At the PBEsol level, Cr2 Ir1 (No. 63) (-3% (001) biaxial strain) (remark: doubtful: the average over energy may be far from the value at the Fermi level itself, and can even change the other way) shows a density of states within about 0.2 eV of the Fermi level of 1.145 states/eV per atom.
At the r2SCAN+SOC level, rock-salt hafnium(III) nitride (No. 225) shows a density of states within about 0.2 eV of the Fermi level of 0.287 states/eV per atom and a mean Fermi velocity of 11.11 10⁵ m/s.
At the r2SCAN level, Cu2 Si2 U1 (No. 129) shows a density of states within about 0.2 eV of the Fermi level of 0.547 states/eV per atom, a spin polarisation near the Fermi level of 45.13 % and a largest spin moment on one atom of 2.188 μB. As measured, Cu2 Si2 U1 (I4/mmm) has an ordered moment of 2 μB (for U, neutron powder diffraction).
At the SCAN level, Ga1 Mg2 Zr1 (No. 139) shows a density of states within about 0.2 eV of the Fermi level of 0.898 states/eV per atom and a mean Fermi velocity of 3.420 10⁵ m/s.
According to BEEF-vdW, Al4 Cu1 Pt5 (No. 123) has a density of states within about 0.2 eV of the Fermi level of 0.292 states/eV per atom.
According to AM05, Pd1 Sn4 (No. 68) (remark: doubtful) has a density of states within about 0.2 eV of the Fermi level of 0.419 states/eV per atom.
At the LDA level, Cu1 Ti1 (No. 221) (in the CuZr lattice) shows a density of states within about 0.2 eV of the Fermi level of 1.207 states/eV per atom, a mean Fermi velocity of 2.303 10⁵ m/s, a spin polarisation near the Fermi level of -3.31 % and a largest spin moment on one atom of 0.610 μB.
According to WC, Ag7 Ni1 (No. 139) has a density of states within about 0.2 eV of the Fermi level of 0.379 states/eV per atom.